Simulation summary

L21 TiNi$_2$Sn, at a pressure of 4 GPa
functional: LDA
volume: 13.0 Å³ per atom
observed: TiNi2Sn (Fm-3m) at ambient pressure: volume = 14.11 Å³/atom (diffraction)

thallium bismuth sulfide (TlBiS$_2$) (R$\bar{3}$m)
functional: optB88-vdW
volume: 28.0 Å³ per atom
observed: volume = 26.59 Å³/atom (295 K, diffraction)

D022 NbGa$_3$, biaxial ε$_∥$ = -0.75%, (001) plane
functional: r2SCAN
volume: 15.5 Å³ per atom
observed: unstrained NbGa3 (I4/mmm): volume = 15.65 Å³/atom (293 K, diffraction)

Ag$_2$CuIn (P$\bar{6}$m2)
functional: PET-OMAD-S (machine-learned potential)
volume: 17.0 Å³ per atom